Calculated properties

crystal  symmetry  method  result  experimental value
NaTi2CSb  P4/mmm  MACE-MPA-0 (machine-learned potential)  Voigt–Reuss–Hill shear modulus 41.69 GPa; E_Hill 107.4 GPa  -
Zr3Si3N8  P-6  PET-OMat-S (machine-learned potential)  Voigt–Reuss–Hill shear modulus 36.28 GPa; E_Hill 99.41 GPa; C11 169.4 GPa; C12 123.7 GPa; C13 71.42 GPa; C33 282.1 GPa  -
Ti₂Ru₄NiAl₃  No. 99  PET-OMat-S (machine-learned potential)  Voigt–Reuss–Hill shear modulus 97.76 GPa; E_Hill 250.1 GPa; C11 324.8 GPa; C12 127.2 GPa; C13 112.3 GPa; C33 345.1 GPa  -
Ba3HfTi2O9  Cmm2  PBEsol  Voigt–Reuss–Hill shear modulus 96.09 GPa; E_Hill 237.1 GPa  -
zinc-blende GaAs  No. 216  PBEsol  Voigt–Reuss–Hill shear modulus 42.52 GPa; E_Hill 105.2 GPa; energy difference ΔE with respect to the wurtzite phase -13.62 meV/atom  shear modulus 48.7 GPa, Young's modulus 120 GPa (zincblende)
Mg₂SnSiO₆  No. 146  MACE-MPA-0 (machine-learned potential)  Voigt–Reuss–Hill shear modulus 84.72 GPa; E_Hill 214.9 GPa; C11 322.9 GPa; C12 125.0 GPa; C13 66.64 GPa; C33 253.7 GPa  -
In₃P₂As  No. 119  PBE+D3(BJ)  Voigt–Reuss–Hill shear modulus 29.75 GPa; E_Hill 77.04 GPa; C11 109.5 GPa; C12 28.41 GPa; C13 49.79 GPa  -
ScBiFe2O6  R3  PET-OMat-S (machine-learned potential)  Voigt–Reuss–Hill shear modulus 63.19 GPa; E_Hill 164.4 GPa; C11 259.7 GPa; C12 128.9 GPa; C13 80.82 GPa; C33 177.0 GPa  -
GaAlPSb  Pmm2  PET-OMat-S (machine-learned potential)  Voigt–Reuss–Hill shear modulus 35.59 GPa; E_Hill 88.88 GPa; isotropic Poisson ratio (VRH) 0.249; Vickers hardness predicted by an empirical model 5.374 GPa; polycrystalline longitudinal sound velocity 5.091 km/s; shear sound speed (polycrystalline) 2.944 km/s  -
ZrGeO₄  No. 65  rigid-ion Morse (force field)  Voigt–Reuss–Hill shear modulus 135.2 GPa; E_Hill 348.5 GPa; isotropic Poisson ratio (VRH) 0.288; polycrystalline longitudinal sound velocity 8.932 km/s; shear sound speed (polycrystalline) 4.870 km/s; Debye temperature from elastic constants 725.9 K  -
LuGa₂AlO₆  No. 146  SevenNet-l3i5 (machine-learned potential)  Voigt–Reuss–Hill shear modulus 74.66 GPa; E_Hill 196.3 GPa; C11 315.6 GPa; C12 154.7 GPa; C13 102.1 GPa; C33 261.6 GPa  -
InY₂AlN₄  No. 115  PET-OMat-S (machine-learned potential)  Voigt–Reuss–Hill shear modulus 45.32 GPa; E_Hill 120.7 GPa; C11 214.7 GPa; C12 125.5 GPa; C13 103.1 GPa; C33 105.8 GPa  -
ordered Cd₃P₀.₅As₁.₅  No. 166  PET-OMAD-S (machine-learned potential)  Voigt–Reuss–Hill shear modulus 16.08 GPa; E_Hill 44.24 GPa; C11 79.65 GPa; C12 49.53 GPa; C13 45.61 GPa; C33 92.11 GPa  -
CaAl2Si2-type BaCd₂As₂  No. 164  PBEsol  Voigt–Reuss–Hill shear modulus 28.85 GPa; E_Hill 72.95 GPa; C11 99.39 GPa; C12 30.87 GPa; C13 29.69 GPa  -
PdCo₂Si₆  No. 164  MACE-MPA-0 (machine-learned potential)  Voigt–Reuss–Hill shear modulus 51.36 GPa; E_Hill 140.3 GPa; C11 249.2 GPa; C12 132.9 GPa; C13 141.2 GPa; C33 246.2 GPa  -
HfV₂Si₆  No. 21  PET-OMAD-S (machine-learned potential)  Voigt–Reuss–Hill shear modulus 115.6 GPa; E_Hill 279.6 GPa; isotropic Poisson ratio (VRH) 0.209; polycrystalline longitudinal sound velocity 7.188 km/s; shear sound speed (polycrystalline) 4.359 km/s; Debye temperature from elastic constants 600.6 K  -
Rb₄SeS₄  No. 215  PBE  Voigt–Reuss–Hill shear modulus 6.22 GPa; E_Hill 16.09 GPa; C11 24.62 GPa; C12 7.14 GPa; C44 4.94 GPa  -
KLiSnN2  P-4m2  PET-OMat-S (machine-learned potential)  Voigt–Reuss–Hill shear modulus 21.27 GPa; E_Hill 56.16 GPa; C11 120.9 GPa; C12 32.35 GPa; C13 23.94 GPa; C33 78.39 GPa  -
NiCoPd  P3m1  SevenNet-0 (machine-learned potential)  Voigt–Reuss–Hill shear modulus 58.96 GPa; E_Hill 161.2 GPa; C11 308.7 GPa; C12 162.6 GPa; C13 128.9 GPa; C33 363.9 GPa  -
InS  P63/mmc  rev-vdW-DF2  Voigt–Reuss–Hill shear modulus 15.93 GPa; E_Hill 40.70 GPa; C11 71.07 GPa; C12 24.02 GPa; C13 15.20 GPa  -
Sr₄AlVO₈  No. 12  PET-MAD-S 1.6 (machine-learned potential)  Voigt–Reuss–Hill shear modulus 83.13 GPa; E_Hill 205.6 GPa  -
SnCdZn₄O₆  No. 8  SevenNet-l3i5 (machine-learned potential)  Voigt–Reuss–Hill shear modulus 20.26 GPa; E_Hill 56.84 GPa; isotropic Poisson ratio (VRH) 0.403; polycrystalline longitudinal sound velocity 4.639 km/s; shear sound speed (polycrystalline) 1.871 km/s; Debye temperature from elastic constants 261.3 K  -
Ni3Sb  Pm-3m  CHGNet 0.3.0 (machine-learned potential)  Voigt–Reuss–Hill shear modulus 37.94 GPa; E_Hill 106.9 GPa; C11 236.9 GPa; C12 175.2 GPa; C44 43.53 GPa; isotropic Poisson ratio (VRH) 0.409  -
ZrZn₃  No. 225  PET-MAD-S 1.6 (machine-learned potential)  Voigt–Reuss–Hill shear modulus 25.14 GPa; E_Hill 69.02 GPa; C11 123.4 GPa; C12 75.57 GPa; C13 72.16 GPa; C33 125.9 GPa  -
W2MoO9  P4/mmm  PET-OMat-S (machine-learned potential)  Voigt–Reuss–Hill shear modulus 130.0 GPa; E_Hill 323.4 GPa; C11 572.5 GPa; C12 27.78 GPa; C13 32.01 GPa; C33 567.6 GPa  -
diamond cubic Si  -  r²SCAN  Voigt–Reuss–Hill shear modulus 69.40 GPa; E_Hill 168.0 GPa; C11 167.9 GPa; C12 60.97 GPa; C44 82.62 GPa  shear modulus 68.9 GPa, Young's modulus 162 GPa, C11 165.6 GPa (cubic, single crystal), C12 63.9 GPa (cubic, single crystal, 298 K), C44 79.5 GPa (diamond cubic, single crystal, 300 K, picosecond acoustics phonon imaging)
In2Al2P3Sb  Pm  PBEsol  Voigt–Reuss–Hill shear modulus 31.32 GPa; E_Hill 80.83 GPa; isotropic Poisson ratio (VRH) 0.290; Vickers hardness predicted by an empirical model 4.729 GPa; polycrystalline longitudinal sound velocity 5.048 km/s; shear sound speed (polycrystalline) 2.744 km/s  -
NiCu₇  No. 65  MACE-MPA-0 (machine-learned potential)  Voigt–Reuss–Hill shear modulus 50.64 GPa; E_Hill 135.2 GPa  -
HfTaCSi  No. 160  MACE-MPA-0 (machine-learned potential)  Voigt–Reuss–Hill shear modulus 58.67 GPa; E_Hill 156.2 GPa; C11 290.3 GPa; C12 125.3 GPa; C13 111.2 GPa; C33 168.3 GPa  -
LiZnN  No. 216  PBEsol+D3  Voigt–Reuss–Hill shear modulus 80.85 GPa; E_Hill 192.8 GPa; C11 262.1 GPa; C12 25.82 GPa; C44 62.46 GPa  -
Ag₂CdGeSe₄  No. 121  PBE  Voigt–Reuss–Hill shear modulus 14.57 GPa; E_Hill 39.58 GPa; C11 58.08 GPa; C12 40.74 GPa; C13 40.58 GPa; C33 59.18 GPa  -
Hf₂ZrMoN₄  No. 156  PET-OMAD-S (machine-learned potential)  Voigt–Reuss–Hill shear modulus 128.5 GPa; E_Hill 330.3 GPa; C11 391.3 GPa; C12 131.4 GPa; C13 196.1 GPa; C33 524.0 GPa  -